Simulation summary

W<sub>2</sub>Zn<sub>3</sub>Mg<sub>3</sub>N<sub>8</sub> (space group Pm), (001) plane strained biaxially by -1.5% by DFT (PBEsol) → cell volume per atom 12.3 Å³/atom
Mn<sub>2</sub>ScYO<sub>6</sub> (space group P-3m1) by DFT (PBEsol) (remark: not the ground state) → largest on-site spin moment 3.947 μ_B
Zr<sub>3</sub>GeO<sub>8</sub> (space group P-43m) by HSE06@PBE → calculated smallest valence-to-conduction band gap at the same k-point 6.165 eV
graphite (C) (space group P6<sub>3</sub>/mmc), +2.25% [1-100]/[11-20] shear strain by r2SCAN+rVV10 → lowest Γ-point phonon frequency excluding acoustic modes (imaginary reported as negative) 43.85 cm^-1
SnTiBa<sub>2</sub>O<sub>6</sub> (space group Amm2), [001] axis strained uniaxially by +0.8% by PBEsol+U → strain energy per atom 0.560 meV/atom, σ (uniaxial, tension positive) 1.587 GPa
W<sub>2</sub>NaO<sub>6</sub> (space group Fm-3m) by PET-OMAD-S (machine-learned potential) → cell volume per atom 12.6 Å³/atom
SnZn<sub>2</sub>SiO<sub>6</sub> (space group R3) by GLLB-SC → electron effective mass 0.29 m₀
B2 MgAg (space group Pm-3m), +3% uniaxial strain along [110] by r2SCAN meta-GGA → cell volume per atom 18.2 Å³/atom [measured: unstrained MgAg (Pm-3m): volume = 18.16 Å³/atom (diffraction)]
InCdYO<sub>4</sub> (space group R3m), in the unit cell of ScCdInO<sub>4</sub> by HSE06 hybrid DFT → calculated smallest valence-to-conduction band gap at the same k-point 2.928 eV
HgScPd<sub>2</sub> (space group Fm-3m), in the unit cell of Pd<sub>2</sub>AuHg by DFT (PBEsol) → electronic DOS in a window of about ±0.2 eV centered on the Fermi energy 0.587 states/eV per atom, elastic stiffness coefficient c<sub>11</sub> 149.8 GPa, elastic stiffness coefficient c<sub>12</sub> 174.8 GPa, elastic stiffness coefficient c<sub>44</sub> 75.63 GPa
CrMoO<sub>6</sub> (space group Amm2), (001) plane strained biaxially by +3.6% by DFT (PBEsol) (remark: doubtful) → calculated E<sub>g</sub> 1.16 eV
AlB<sub>7</sub>N<sub>8</sub> (space group Cm), under an applied pressure of 1 GPa by DFT-LDA (remark: doubtful) → hole effective mass (harmonic mean over directions) 1.069 m₀